Simulation summary

Compound  Symmetry  System  Method  Remark  Result  experiment
niobium molybdenum boride (NbMoB)  Cmcm  (111) slab  DFT-r2SCAN  -  electron work function 4.5 eV  -
Bi2O6S  C2/c  -  DFT-r2SCAN  -  κL along a at room temperature (BTE, r2SCAN) 0.96 W/(m K); lattice thermal cond. κ_latt ∥ b (T = 300 K, r2SCAN, Boltzmann eq.) 1.24 W/(m K); c-axis lattice thermal conductivity at room temperature from the Boltzmann transport equation with r2SCAN 1.73 W/(m K); phonon mean free path at 50% cumulative lattice thermal conductivity at room temperature (BTE, r2SCAN) 2.2 nm; κL (avg., isotopically pure, 300 K, r2SCAN-BTE) 1.29 W/(m K); relative weight of four-phonon processes in the scattering of heat-conducting phonons at room temperature (r2SCAN Boltzmann transport) 16.9 %  -
germanium monosulfide  Cmc2_1  -  r2SCAN+rVV10  with a line 81% as strong at 277 cm⁻¹  wavenumber of the strongest IR band 225 cm-1  -
lutetium iron phosphide (LuFe4P2)  P4_2/mnm  -  DFT-PBEsol  -  cell volume per atom 12 A^3/atom  -
AgAlO4Si  R3c  -  DFT-r2SCAN  -  mass per unit volume 2.97 g/cc; energy above the convex hull of competing phases 68 meV atom⁻¹; E_coh 5.69 eV atom⁻¹  -
AgIn2AsS2  I-4m2  -  r2SCAN+rVV10  -  B0 61 GPa  -
gallium aluminum nitride (GaAlN2)  P3m1  -  DFT-r2SCAN  -  mass per unit volume 4.75 g/cc; energy above the convex hull of competing phases 8 meV atom⁻¹; E_coh 5.14 eV atom⁻¹  -
La-Al compound La3Al2  Immm  (103) slab  DFT-r2SCAN  -  surface energy γ 0.9 J/m^2  -
titanium tin oxide (Ti2Sn3O10)  Cmm2  -  G₀W₀@r2SCAN, before the exciton  -  calculated Eg (G0W0, no excitonic correction) 3.88 eV  -
Sr2CaP2  Cmc21  -  r2SCAN+rVV10  -  ΔEf -1.3 eV atom⁻¹  -
As3Mg2PSn2  C2  -  PBEsol, with the gap widened to HSE06's  -  electronic dielectric constant with a scissor shift to the HSE06 band gap 9.2; total (electronic + ionic) dielectric constant with the gap shifted to that of HSE06 11.7  -
Mg5STe4  I-4  temperature: 300  r2SCAN+rVV10  -  c-axis lattice thermal conductivity at room temperature from the Boltzmann transport equation with r2SCAN 7.05 W/(m K)  -
Li2RhGa  F-43m  -  DFT-r2SCAN  -  cell volume per atom 13 A^3/atom  volume 13.72 Å³/atom (diffraction)
RbMg4P3  P4/mmm  -  DFT-HSE06  -  calculated direct band gap 2.16 eV  -
Pd-In-Sn compound Pd2InSn2  P4/mbm  -  DFT-r2SCAN  -  mass per unit volume 9.20 g/cc; energy above the convex hull of competing phases 219 meV atom⁻¹; E_coh 3.67 eV atom⁻¹; density of states at the Fermi energy 0.39 per eV per atom  -
palladium carbide (Pd3C)  R-3c  (10-10) slab  DFT-r2SCAN  -  electron work function 4.7 eV  -